{"formula": "TaPt2Se3Te3", "sg": "Cm", "case": "(010) surface, 7.7 Å film", "xc": "DFT-r2SCAN", "avg. NN distance rNN [Å]": 2.488, "film thickness t from the outermost nuclear positions [Å]": 7.149, "minimum interatomic distance [Å]": 2.365}
{"formula": "YbHg2", "case": "(11-20) slab, ~10 Å thick, outermost Hg replaced by Au", "xc": "DFT-PBEsol", "avg. NN distance rNN [Å]": 2.881, "thickness between the outermost atoms [Å]": 7.159, "nearest-neighbor distance between a substituted site and the rest of the film [Å]": 2.791}
{"formula": "CoCr2Se4(110) surface", "sg": "C2/m", "case": "3.4 Å thick film", "xc": "DFT-r2SCAN", "workfunction [eV]": 5.01}
{"formula": "CaAg2S2", "sg": "P-3m1", "xc": "DFT (LDA)", "K0 [GPa]": 78}
{"formula": "ordered BaIn0.5Ga1.5", "sg": "Fmmm", "case": "neutral In-on-Ga antisite defect (site 1 of 2), 24 atoms/cell", "xc": "TASK", "mean density of states in a window of roughly ±0.4 eV centred on EF [states/eV per atom]": 0.415}
{"formula": "LiNbO3-type ZnGeO3", "sg": "R3c", "case": "Sn-for-Ge substitution, site fraction 1/8", "xc": "DFT (LDA)", "remark": "doubtful: it includes the strain energy of another functional's geometry", "substitutional energy [eV]": 0.38}
{"formula": "MoSSe", "sg": "P3m1", "xc": "DFT (LDA)", "calculated largest energy gap near the Fermi level [eV]": 0.525, "calculated energy gap between occupied and unoccupied states [eV]": 0.525, "measured": "MoSSe (Janus 1H monolayer, P3m1): optical gap 1.75 eV (monolayer, 77 K, photoluminescence)"}
{"formula": "LaPd8In2", "sg": "P-1", "case": "Au-for-Pd substitution (site 4 of 4), site fraction 1/24", "xc": "DFT-PBEsol", "mean density of states in a window of roughly ±0.4 eV centred on EF [states/eV per atom]": 0.431}
{"formula": "wurtzite-derived Mg2PN3", "case": "Ir-for-Mg substitution, site fraction 1/12", "xc": "DFT (LDA)", "remark": "doubtful: it includes the strain energy of another functional's geometry", "substitutional energy [eV]": 5.68}
{"formula": "MoFe4", "sg": "I4/m", "case": "(101) surface, 7.9 Å film", "xc": "optPBE-vdW", "remark": "doubtful", "workfunction [eV]": 4.44}
{"formula": "Ti2Se3(010) surface", "sg": "P21/m", "case": "7.0 Å thick film", "xc": "GAM", "CBM depth below vacuum [eV]": 4.67}
{"formula": "H4NI", "sg": "P4/nmm", "case": "S-for-I substitution, site fraction 1/8", "xc": "DFT (LDA)", "total spin magnetic moment of the cell [Bohr magnetons]": 1, "maximum atom-resolved spin moment [Bohr magnetons]": 0.747}